formula; symmetry; case; functional; remark; result; measured
L10 FePt; P4/mmm; +3% shear strain between [110] and [001]; r2SCAN meta-GGA; -; "electronic DOS in a window of about ±0.2 eV centered on the Fermi energy 0.617 states/eV per atom; mean Fermi speed 5.316 10⁵ m/s; spin polarization near the Fermi level -55.00 %; maximum spin magnetic moment on a single atom 3.243 μ_B; ΔE vs. the undeformed cell 3.691 meV/atom; shear stress 2.971 GPa"; FePt (P4/mmm): ordered moment 2.8 μB (for Fe, by neutron diffraction, on a bulk sample)
TaWMoCo₅; Amm2, No. 38; -; PET-OMat-S (machine-learned potential); without LO-TO splitting; top zone-centre optical mode 272 cm^-1; -
PbZn₂O₃; Immm, No. 71; -; DFT (PBEsol); -; Debye temperature derived from elastic moduli 339.2 K; -
CrHg₃; I4/mmm, No. 139; -; HSE06 hybrid DFT; not the ground state; net spin moment 0.00 μB/atom; -
Fe₂P; I4/mcm, No. 140; -; AM05; -; "electronic DOS in a window of about ±0.4 eV centered on the Fermi energy 0.777 states/eV per atom; spin polarization near the Fermi level -29.53 %; maximum spin magnetic moment on a single atom 1.452 μ_B"; Fe2P (P-62m): ordered moment 0.92 μB (single crystal, for Fe, 77 K, polarized neutron diffraction at liquid-nitrogen temperature)
Re₈Ge; I4/mmm, No. 139; -; r2SCAN+rVV10; -; enthalpy of formation 0.12 eV atom⁻¹; -
WPt₂Co; Cmcm, No. 63; -; r2SCAN+rVV10; -; "electronic DOS in a window of about ±0.2 eV centered on the Fermi energy 0.824 states/eV per atom; spin polarization near the Fermi level -10.69 %; maximum spin magnetic moment on a single atom 1.824 μ_B"; -
EuNi₂In₂; C2/m, No. 12; -; DFT (PBEsol); -; incompressibility 77 GPa; -